Simulation summary

InNH5OF4 (P-1, triclinic), neutral vacancy on the H sublattice (V_{H}) (site 2 of 5), 24-atom cell, from the pure elements | HSE06 (remark: doubtful: it includes the strain energy of another functional's geometry) | defect formation energy: 3.5 eV
ScMo5(010) slab (Cmmm, orthorhombic), 9.6 Å film | HISS | work function φ: 3.9 eV
CdF2 (cadmium(II) fluoride) (P4_2/mnm, tetragonal), Zn replacing Cd (Zn_{Cd}), 1 in 8 | MACE-MPA-0+D3(BJ) (machine-learned potential) | ΔE_sub: -0.2 eV
Ti2CrIr (P4/mmm, tetragonal), neutral antisite Ir on the Cr sublattice (Ir_{Cr}), 32-atom cell, from the pure elements | r2SCAN+rVV10 (remark: doubtful: it includes the strain energy of another functional's geometry) | defect formation energy: -3.3 eV
SnB2O3F2 (P31m, trigonal), sheet, 3 layers | mBEEF (remark: doubtful) | work function φ: 10.8 eV
V5Ru6Zn(010) slab (Cmmm, orthorhombic), 6.3 Å film | r2SCAN | work function φ: 5.0 eV
Cd6SSe4Te (C2), (100) surface, 12.9 Å film | LDA | E_vac − E_VBM: 5.7 eV
Hf2CrRh (P4/mmm, tetragonal) | r2SCAN | density of states N(E) averaged over approximately EF ± 0.2 eV: 0.524 states/eV per atom | mean Fermi speed: 3.406 10⁵ m/s | spin polarization around the Fermi energy: -50.95 % | maximum local spin moment: 1.711 μB
Zr2Sn(100) slab (Pnma, orthorhombic), 5.9 Å film | mTASK | work function φ: 3.2 eV
ZrInTe (I4/mmm), (100) surface, 8.0 Å film | GAM (remark: doubtful: it includes the strain energy of another functional's geometry) | surface energy γ: 0.7 J/m²
La6P3As2Bi (P-1), neutral As vacancy, 36-atom cell, from the pure elements | SevenNet-l3i5+D3(BJ) (machine-learned potential) | defect formation energy: 3.0 eV
IrPS3Se (P-1), Bi substituting for Se, 1 in 6 | r2SCAN+D3(BJ) | computed width of the largest electronic gap close to EF: 1.110 eV | computed energy separation between the highest filled and lowest empty states: 0.000 eV
YFe4Sn6 (I-42m), (001) surface, 9.4 Å film | r2SCAN | work function φ: 4.6 eV
half-Heusler TiIrAs (F-43m), (110) surface, 8.3 Å film | r2SCAN+SOC | E_vac − E_VBM: 4.3 eV
Ba2OFAt (C2/m), neutral Ba vacancy (5-fold site), 30-atom cell | PBEsol | net magnetic moment of the simulation cell (spin only): 1.968 μB | maximum local spin moment: 0.560 μB
Co4Pt3(001) slab (I4/mmm, tetragonal), 12.5 Å film | r2SCAN+rVV10 | total magnetic moment per atom: 1.3 μB/atom
GaAl3As2Sb2 (R3m, rhombohedral), neutral antisite Sb on the As sublattice (Sb_{As}) (next to 4 Al), 32-atom cell, from the pure elements | LAK (remark: doubtful: it includes the strain energy of another functional's geometry) | defect formation energy: 0.8 eV
La2Si2O7 (lanthanum pyrosilicate) (C2/m, monoclinic) | HSE06+BSE (remark: doubtful) | Eb (lowest direct exciton): 0.818 eV | optical gap (lowest bright exciton): 5.518 eV | n(589 nm) with excitonic effects: 1.833; vs measured: La2Si2O7 (phase not stated): refractive index = 1.762 (at 589 nm, greatest principal value)
ScInGa2O6 (Cm), neutral Ga vacancy (4-fold site), 30-atom cell | PBE0 | computed width of the largest electronic gap close to EF: 3.328 eV | computed energy separation between the highest filled and lowest empty states: 3.328 eV | net magnetic moment of the simulation cell (spin only): 3 μB | maximum local spin moment: 0.846 μB
delta′-niobium mononitride (P6_3/mmc, hexagonal) | r2SCAN | a: 2.970 Å | unit-cell edge length c: 5.579 Å; vs measured: a = 2.967, c = 5.538 Å (diffraction)
PuIn(110) slab (P4/mmm, tetragonal), 11.0 Å film | PET-OMat-S (machine-learned potential) | surface energy γ: 0.9 J/m²
alpha-tungsten monocarbide, Au replacing W (Au_{W}), 1 in 18 | r2SCAN+D3(BJ)-ATM+SOC | density of states N(E) averaged over approximately EF ± 0.4 eV: 0.198 states/eV per atom
InAl3P2Sb2(11-20) slab (R3m, rhombohedral), 4.2 Å film | N12-SX | computed Eg (direct): 2.469 eV
Ti4O5 (I4/m), C substituting for O (5-fold site), 1 in 20 | SG4 | density of states N(E) averaged over approximately EF ± 0.4 eV: 0.416 states/eV per atom
AgZnAlTe3 (P1, triclinic) | HSE06 | mean atomic volume: 30 Å^3/atom
LaSc2AlO6 (R3, rhombohedral) | PBEsol | elastic tensor component C44: 78.81 GPa | Hill-averaged Poisson ratio: 0.284 | polycrystalline longitudinal elastic wave velocity vl: 7.569 km s⁻¹ | transverse elastic wave velocity in the polycrystal: 4.158 km s⁻¹ | elastic Debye temperature θD: 613.3 K
MgZn2Hg2Se2Te3 (P1, triclinic) | PET-MAD-S 1.6+D3(BJ) (machine-learned potential) | ΔEf: -0.6 eV per atom
V12AuGa3 (Pmmm, orthorhombic) | HSE06 | density of states N(E) averaged over approximately EF ± 0.4 eV: 0.891 states/eV per atom
InAlAs2 (Amm2, orthorhombic), Sb replacing As (Sb_{As}) (next to 1 As), 1 in 18 | HSEsol | density of states N(E) averaged over approximately EF ± 0.4 eV: 0.280 states/eV per atom
ScIn2Ga3N6 (P3m1, trigonal), Pb replacing Ga (Pb_{Ga}) (site 2 of 3), 16.7% Pb | PBEsol (remark: doubtful: the moment doesn't fit the electron count, so bands are partly filled on this k-mesh) | net magnetic moment of the simulation cell (spin only): 0.714 μB | maximum local spin moment: 0.230 μB
AgTl2CrCl6 (C2/m, monoclinic), neutral Cr self-interstitial (Cr_{i}), 30-atom cell | DD-r2SCANH (remark: doubtful) | computed width of the largest electronic gap close to EF: 0.932 eV
α-molybdenum monoboride(100) slab, 7.8 Å film | HSE12s | work function φ: 4.3 eV